Calculated properties

compound, symmetry, system, method, remark, V/N [Å^3/atom], measured
Y2ScAlN4, P2/m, -, DFT (LDA), -, 11.8, -
zirconium monosilicide, No. 216, under 12 GPa, DFT (PBE), -, 24.2, ZrSi (Cmcm) at ambient pressure: volume = 17.49 Å³/atom (diffraction)
zinc blende tin monocarbide, -, -, DFT (PBE), -, 16.5, -
ZrNbMoN3, P21/m, -1% uniaxial strain along [001], MACE-MPA-0 (machine-learned potential), doubtful: it relaxed to a cell whose proportions differ from the given one's by over 8%, 11.1, -
delafossite CuInO2, R-3m, -, SevenNet-l3i5 (machine-learned potential), -, 14.2, volume = 13.60 Å³/atom (diffraction)
lithium hexachloroniobate, No. 148, -, PW91, -, 25.9, -
B2 ruthenium monoaluminide, -, uniaxially strained by -1.6% along [001], PET-MAD-S 1.6 (machine-learned potential), -, 13.2, unstrained RuAl (Pm-3m): volume = 13.39 Å³/atom (diffraction)
Al4Ni2Ta3, No. 21, -, EAM (force field), -, 16.0, -
YCa, No. 221, uniaxially strained by -3% along [110], vdW-DF-cx, -, 33.8, -
SnSiGeO6, No. 1, -1.5% (001) biaxial strain, PET-OMat-S (machine-learned potential), -, 14.9, -
AlLu4LiTe8, No. 216, -, DFT (PBEsol), -, 31.5, -
InGaAg2Te4, No. 82, -, PET-OMat-S (machine-learned potential), -, 33.4, -
MgZn5O6, R3, -, rigid-ion Morse (force field), -, 11.7, -
AgSbCl4, No. 12, -, vdW-DF-cx, -, 27.0, -
Zn2Na, No. 227, under 2.5 GPa, WC, -, 17.1, -
NbSeS, No. 187, -, PBE+D3(BJ), -, 20.0, -